DFT results

Calculations on Zr4Au4AlGa3 (P-43m, no. 215) (+3% uniaxial strain along [001]) with r2SCANh yield an onset of strong absorption (10 per μm) of 1.453 eV, a reflectance at 589 nm of 48.69 %, a refractive index at 589 nm of 5.337, an extinction coefficient at 589 nm of 1.203, a refractive index at 193 nm of 1.595 and an extinction coefficient at 193 nm of 2.051.

Calculations on Ga3B3As4Bi2 (P3m1, no. 156) with hybrid DFT (HSE06) (remark: doubtful: the step to a band edge, which was taken from another method's bands, may not hold here) yield a calculated smallest direct gap of 0.207 eV.

Calculations on AuAg2Sn4 (C2/m, no. 12) with HSE12s yield a density of states within about 0.2 eV of the Fermi level of 0.335 states/eV per atom.

Calculations on Co8Fe4Si3Ge (Pm-3m, no. 221) with WC yield a density of states within about 0.4 eV of the Fermi level of 1.153 states/eV per atom, a spin polarisation near the Fermi level of -66.29 % and a largest spin moment on one atom of 2.731 μB.

Calculations on Mg2AsBiO6 (R3, no. 146) (on the lattice of Mg2ScBiO6) with MS0 yield a mean electron mass of 0.71 m_e.

With PET-OMat-S (machine-learned potential), we obtain for InAl2GaP3Sb (Imm2, no. 44) an energy of formation of -0.31 eV/atom.

Calculations on RbLiTeBr4Cl2 (C2) with hybrid DFT (HSE06) yield a calculated smallest direct gap of 3.452 eV.

With hybrid DFT (HSE06), we obtain for Ga2InB2As5 (Imm2, no. 44) a calculated band gap of 0.66 eV.

With DFT (PBEsol), we obtain for MgCd2Zn2O5 (I-4m2, no. 119) (+1.6% biaxial strain in the (001) plane, other dimensions held) a calculated smallest direct gap of 0.359 eV.

Calculations on Ag8Cu (C2/m) (+3% biaxial strain in the (100) plane) with EAM (force field) yield an energy relative to the unstrained cell of 13.95 meV/atom and a mean in-plane stress, positive in tension of 4.281 GPa.

With PET-OMAD-S (machine-learned potential), we obtain for PbSn2CdS4 (P2/m, no. 10) a lowest optical phonon at the zone centre (negative if imaginary) of 41.47 cm⁻¹.

Calculations on PbZn4Se5 (I-4m2) with hybrid DFT (HSE06) yield a calculated smallest direct gap of 2.067 eV.

With DFT (r2SCAN), we obtain for Ni9ZnBi2 (P4/mmm, no. 123) (on the lattice of Ni9ZnSb2) a calculated band gap of 0.00 eV.

With HSE06+BSE, we obtain for wolframite-type ScTaO4 a binding energy of the lowest direct exciton of 0.860 eV, an energy of the lowest bright exciton of 5.113 eV and a refractive index at 589 nm with excitons of 2.217.

With DFT-LDA, we obtain for NbIrSi (F-43m, no. 216) a bulk modulus of 227 GPa.

As measured, Mn3Sn (P63/mmc) has a volume of 15.77 Å³/atom (diffraction). Calculations on Mn3Sn (Fm-3m) with PET-OMat-S (machine-learned potential) (remark: not the ground state) yield a volume of 13.8 Å³/atom.

When C4H10Cl2N10Zn (C2/c) is measured, the volume is 11.06 Å³/atom (120 K, diffraction). With rVV10, we obtain for C4H10Cl2N10Zn (C2/c, no. 15) a volume of 10.8 Å³/atom.

Calculations on MnPd3Co3Pt (P4mm) with DFT (r2SCAN) yield a net moment of 1.40 μB/atom.

With r2SCAN+SOC, we obtain for BaRh3Ge2 (P6/mmm) (remark: doubtful) a density of states within about 0.2 eV of the Fermi level of 0.251 states/eV per atom.

With DFT (r2SCAN), we obtain for CsMg2Cd2As3 (Pmmm, no. 47) an energy of formation of -0.61 eV/atom.

Calculations on Ba3BiAs4 (Immm, no. 71) (+0.75% uniaxial strain along [001]) with DFT (r2SCAN) yield a lattice constant a of 4.867 Å, a lattice constant b of 6.465 Å, a lattice constant c of 17.28 Å, a density of 5.622 g/cm³, a mean distance to the nearest neighbour of 2.868 Å and a shortest distance from As to its first shell of neighbours of 2.447 Å.

Calculations on BaDyO6I (P312, no. 149) with SevenNet-0 (machine-learned potential) yield a volume of 17.3 Å³/atom.

With DFT (r2SCAN), we obtain for TaNbB3 (Amm2, no. 38) (+1.5% uniaxial strain along [010]) a calculated band gap of 0.00 eV.

With BLYP, we obtain for Si13C (Imm2, no. 44) (remark: doubtful: it includes the strain energy of another functional's geometry) an energy of formation of 0.12 eV/atom.